Simulation summary

| crystal | symmetry | method | volume [Å³ per atom] | experiment |
|---|---|---|---|---|
| Cs4Sc4SbP7S28 | P1 | HSEsol | 26.6 | - |
| Co47 Ga16 Ta1 | #42 | r²SCAN | 11.6 | - |
| Sb1 Sc3 Se2 | #15 | GGA-PBEsol | 21.2 | - |
| Al1 Mo1 Si1 | #153 | r²SCAN | 14.2 | - |
| ordered Cd0.6Zn0.4Te0.2Se0.8 | #8 | r2SCAN+rVV10 | 27.0 | - |
| Br1 Cr1 O4 Sm1 | #12 | r2SCAN+rVV10 | 17.1 | - |
| antiperovskite Mn3GaC | Pm-3m | optB86b-vdW | 10.8 | volume = 11.83 Å³/atom (diffraction) |
| SiSeS | Ima2 | r2SCAN+rVV10 | 26.4 | - |